Calculations on cubic Sn3Ga in Pm-3m, No. 221 with DFT (PBEsol) yield a DOS near EF (about ±0.2 eV) of 0.536 states/eV per atom.
With r2SCAN meta-GGA, we obtain for MgBeHg2Te4 in P3m1 a θD^el of 165.5 K.
Calculations on cubic Zr3GaC in Pm-3m, No. 221 with HSE06 hybrid DFT yield a VRH Poisson's ratio of 0.256, a longitudinal sound speed in the polycrystalline material of 6.338 km/s, a transverse sound velocity vt of the polycrystalline aggregate of 3.632 km/s and a θD^el of 458.1 K.
Calculations on rhombohedral Pt3Zn4 in R-3m, No. 166 with WC yield a DOS near EF (about ±0.2 eV) of 0.362 states/eV per atom.
With DFT-LDA, we obtain for orthorhombic HfCoSi in Pnma, No. 62 a DOS near EF (about ±0.4 eV) of 0.683 states/eV per atom.
With SevenNet-0 (machine-learned potential), we obtain for monoclinic CsH3Cd2S2O10 in C2/m, No. 12 (remark: doubtful: it relaxed to a cell whose proportions differ from the given one's by over 8%; without LO-TO splitting) a highest-frequency Γ mode without LO–TO splitting of 3774 1/cm.
With WC, we obtain for tetragonal Sc4CSb2 in I4/mmm, No. 139 a DOS near EF (about ±0.2 eV) of 0.881 states/eV per atom.
Experimentally, SrCuSeF (P4/nmm) has an optical gap of 2.8 eV (at an unstated temperature, by optical transmission, on a film). Calculations on SrCuSeF in P4/nmm (on the lattice of SrCuSF) with evGW@r2SCAN yield a computed electronic band gap of 3.31 eV.